| formula | space group | case | experimental value | functional | remark | result |
|---|---|---|---|---|---|---|
| K2HSBr | P21/m, monoclinic | - | - | DD-RSH-CAM | - | calculated widest gap in the density of states around EF 6.525 eV; calculated gap between the highest occupied and lowest unoccupied levels 6.525 eV |
| AgTaCl6 | R-3 | - | - | HSE06 hybrid DFT | - | calculated widest gap in the density of states around EF 3.129 eV; calculated gap between the highest occupied and lowest unoccupied levels 3.129 eV |
| YSc2N3 | Cmcm, orthorhombic | - | - | DFT (PBEsol) | - | calculated widest gap in the density of states around EF 0.425 eV; calculated gap between the highest occupied and lowest unoccupied levels 0.425 eV |
| lithium cuprate (Li2CuO2) | C2/m, monoclinic | - | - | PBE0 | doubtful | calculated widest gap in the density of states around EF 3.682 eV |
| AgNCO | Cmcm, orthorhombic | Cu_{Ag} center, x_Cu = 25% | undoped AgNCO (Cmcm): optical gap 4.0 eV (optical) | r2SCAN+D3(BJ) | - | calculated widest gap in the density of states around EF 2.202 eV; calculated gap between the highest occupied and lowest unoccupied levels 2.202 eV |
| Y3VO7 | C2221, orthorhombic | - | - | HSE06 hybrid DFT | - | calculated widest gap in the density of states around EF 3.058 eV; calculated gap between the highest occupied and lowest unoccupied levels 3.058 eV |
| Ga2SiTe | I-42d | - | - | HSE06 hybrid DFT | - | calculated widest gap in the density of states around EF 1.508 eV; calculated gap between the highest occupied and lowest unoccupied levels 1.508 eV |
| RbGaCr2O8 | C2/m, monoclinic | vanadium-for-Cr substitution, 1 in every 6 substituted | - | r2SCAN+rVV10 | doubtful | calculated widest gap in the density of states around EF 2.367 eV |
| 4H-SnS2 | P63mc | - | band gap 2.22 eV (4-layer polytype, optical absorption) | HISS | - | calculated widest gap in the density of states around EF 2.493 eV; calculated gap between the highest occupied and lowest unoccupied levels 2.493 eV |
| MgLaNO | Pca21 | - | - | r2SCANh | - | calculated widest gap in the density of states around EF 2.481 eV; calculated gap between the highest occupied and lowest unoccupied levels 2.481 eV |
| HfSn2S2Se4 | - | v_{Se}^0 center (next to 2 Hf and 1 Sn) in a sheet, periodic cell with 27 atoms | - | DFT (PBEsol) | - | calculated widest gap in the density of states around EF 0.367 eV; calculated gap between the highest occupied and lowest unoccupied levels 0.367 eV |
| Li6CuB4O10 | P1, triclinic | v_{O}^0 center (site 8 of 10), periodic cell with 42 atoms | - | r2SCAN meta-GGA | doubtful | calculated widest gap in the density of states around EF 2.058 eV; calculated gap between the highest occupied and lowest unoccupied levels 1.567 eV |